Within DFT (PBEsol), trigonal B2AlAsSb2 (P3m1) is found to have an average volume per atom of 20 Å³ per atom.
Within DFT (PBEsol), PtRh4Al5 (P4/m) is found to have a DOS within ~0.2 eV of EF of 0.270 states/eV per atom.
tetragonal SnBaO2Te (P4/mmm) was studied in DFT (PBEsol), where its D_calc equals 6.328 g/cm^3, its average nearest-neighbour interatomic distance equals 2.512 Å, its a equals 4.435 Å, its lattice parameter c equals 5.544 Å and its average Te-site bond length (2 nearest neighbors) equals 2.772 Å.
Within DFT (PBEsol), PdFeCo3Ni3 (P4mm) (remark: doubtful) is found to have a magnetization M of 1.3 μ_B/atom.
Within PET-OMat-S (machine-learned potential), rhombohedral Al2Ga2In3P7 (R3m) is found to have an average volume per atom of 23 Å³ per atom.
BaCaTi2O6 (Fm-3m) (on the lattice of BaSrTi2O6) was studied in MACE-MPA-0+D3(BJ) (machine-learned potential), where its polycrystalline longitudinal elastic wave velocity vl equals 7.978 km/s, its transverse elastic wave velocity in the polycrystal equals 4.641 km/s and its Debye temperature (elastic) equals 661.3 K.
Sc2Al3BN6 (P3m1) was studied in DFT (PBE), where its conduction-band effective mass equals 0.69 m₀.
Within r2SCAN meta-GGA, rhombohedral Sb (R-3m) (-0.75% uniaxial strain along [1-100]) is found to have an average volume per atom of 31 Å³ per atom. Experimentally, unstrained Sb (R-3m) has a volume of 29.96 Å³/atom (4 K, diffraction).
tetragonal Y2O2Te (I4/mmm) was studied in MACE-MPA-0 (machine-learned potential), where its average volume per atom equals 19 Å³ per atom.
cubic Li6NBr3 (Fm-3m) (under 12 GPa pressure) was studied in DFT (PBEsol), where its lowest ω_opt(Γ) (< 0 if imaginary) equals -230.0 cm⁻¹.
orthorhombic ZnMg3O4 (Cmmm) was studied in HSE06@PBE, where its computed lowest direct bandgap equals 5.357 eV.
trigonal PbSiCl6 (P312) (applied [11-20]–[0001] shear of +1.5%) was studied in PBE+D3(BJ), where its average nearest-neighbour interatomic distance equals 2.319 Å, its distance from lead to the closest atom in its first coordination shell equals 2.883 Å and its distance from Pb to its farthest first-shell neighbor equals 2.887 Å.
Within EAM (force field), monoclinic W7Al (P2/m) is found to have an average volume per atom of 16 Å³ per atom.
pyrochroite H2MnO2 (P-3m1) was studied in PBE+D2 (remark: not the ground state), where its magnetization M equals 1.0 μ_B/atom.
An atomically thin sheet of GaBCO was studied in DFT (PBE) (remark: doubtful), where its IP equals 6.4 eV.
orthorhombic NiPdS2 (Pmm2) was studied in PET-OMat-S (machine-learned potential), where its formation energy equals -0.4 eV per atom.
smithsonite (ZnCO3) (R-3c) (-0.8% biaxial strain in the (0001) plane) was studied in r2SCAN meta-GGA, where its computed lowest direct bandgap equals 5.329 eV.
LiVS2 (C2/m) was studied in DFT (PBEsol), where its formation energy equals -1.2 eV per atom.
An atomically thin sheet of ZnI2 was studied in vdW-DF-C09, where its lowest ω_opt(Γ) (< 0 if imaginary) equals 36.95 cm⁻¹.
An atomically thin sheet of Al2NCl was studied in PBEsol+D3(BJ), where its conduction-band effective mass equals 0.68 m₀.
Within DFT (PBE), cubic FeYO3 (Pm-3m) is found to have an average volume per atom of 11 Å³ per atom. Experiment gives FeYO3 (Pnma) a volume of 11.19 Å³/atom (diffraction).
monoclinic CrVLi2O4 (C2/m) (uniaxially strained by +1.5% along [001]) was studied in DFT (PBE), where its magnetization M equals 0.0 μ_B/atom.
zincblende GaN (F-43m) ((110) in-plane biaxial strain of +2.4%) was studied in GW (G0W0@PBE), where its computed VBM–CBM gap equals 2.4 eV. In experiments on unstrained GaN (cubic, F-43m), the band gap is 3.3 eV.
WTiSe4 (P-6m2) was studied in DFT (PBEsol), where its DOS within ~0.2 eV of EF equals 0.238 states/eV per atom.